Calculated properties

Crystal & Symmetry & Theory & Result & observed \\
\hline
CaFe2O4-type CaGa₂O₄ & - & first-order quasi-harmonic phonons in HSE06 (with r2SCAN's k-mesh correction) & HSE06 volume at 300 K including vibrational effects 10.40 Å3/atom; fraction of the positive expansion contribution compensated by NTE modes (mode Grüneisen parameter γ_i < 0) at 300 K, calculated with HSE06 0.00 % & CaGa2O4 (P21/c): volume 13.29 Å³/atom (diffraction) \\
chalcopyrite AgAlSe₂ & - & first-order quasi-harmonic phonons in HSE06 (with r2SCAN's k-mesh correction) & HSE06 volume at 300 K including vibrational effects 25.01 Å3/atom; fraction of the positive expansion contribution compensated by NTE modes (mode Grüneisen parameter γ_i < 0) at 300 K, calculated with HSE06 18 %; linear thermal expansion coefficient along the a axis at 300 K (HSE06) 14.5 10⁻⁶/K; axial TEC (1/b)(db/dT) at 300 K from HSE06 14.5 10⁻⁶/K; c-axis CTE (HSE06, 300 K) -6.1 10⁻⁶/K; minimum linear thermal expansion coefficient over all directions at 300 K (HSE06) -6.1 10⁻⁶/K & volume 23.83 Å³/atom (diffraction) \\
Ca1 O4 Rh2 & Pnma, orthorhombic & first-order quasi-harmonic phonons in HSE06 (with r2SCAN's k-mesh correction) & HSE06 volume at 300 K including vibrational effects 10.82 Å3/atom; fraction of the positive expansion contribution compensated by NTE modes (mode Grüneisen parameter γ_i < 0) at 300 K, calculated with HSE06 0.00 % & volume 10.48 Å³/atom (diffraction) \\
olivine-type Mn₂SiS₄ & - & hybrid HSE06, at 300 K with vibrations & HSE06 volume at 300 K including vibrational effects 20.35 Å3/atom & volume 20.00 Å³/atom (diffraction) \\
CaBe2N2 & I4/mcm & first-order quasi-harmonic phonons in HSE06 (with r2SCAN's k-mesh correction) & HSE06 volume at 300 K including vibrational effects 10.64 Å3/atom; fraction of the positive expansion contribution compensated by NTE modes (mode Grüneisen parameter γ_i < 0) at 300 K, calculated with HSE06 3 % & volume 10.64 Å³/atom (diffraction) \\
MgAl2GeN4 & I-42m & first-order quasi-harmonic phonons in HSE06 (with r2SCAN's k-mesh correction) & HSE06 volume at 300 K including vibrational effects 11.10 Å3/atom; fraction of the positive expansion contribution compensated by NTE modes (mode Grüneisen parameter γ_i < 0) at 300 K, calculated with HSE06 2 % & - \\
Pt1 Zn3 & I4/mmm, tetragonal & first-order quasi-harmonic phonons in HSE06 (with r2SCAN's k-mesh correction) & HSE06 volume at 300 K including vibrational effects 14.48 Å3/atom; fraction of the positive expansion contribution compensated by NTE modes (mode Grüneisen parameter γ_i < 0) at 300 K, calculated with HSE06 0.00 % & - \\
Al2 In1 N3 & Cmc2₁, orthorhombic & first-order quasi-harmonic phonons in HSE06 (with r2SCAN's k-mesh correction) & HSE06 volume at 300 K including vibrational effects 11.90 Å3/atom; fraction of the positive expansion contribution compensated by NTE modes (mode Grüneisen parameter γ_i < 0) at 300 K, calculated with HSE06 2 % & - \\
La2MgTiO6 & P21/c & first-order quasi-harmonic phonons in HSE06 (with r2SCAN's k-mesh correction) & HSE06 volume at 300 K including vibrational effects 12.30 Å3/atom; fraction of the positive expansion contribution compensated by NTE modes (mode Grüneisen parameter γ_i < 0) at 300 K, calculated with HSE06 0.00 % & volume 12.10 Å³/atom (diffraction) \\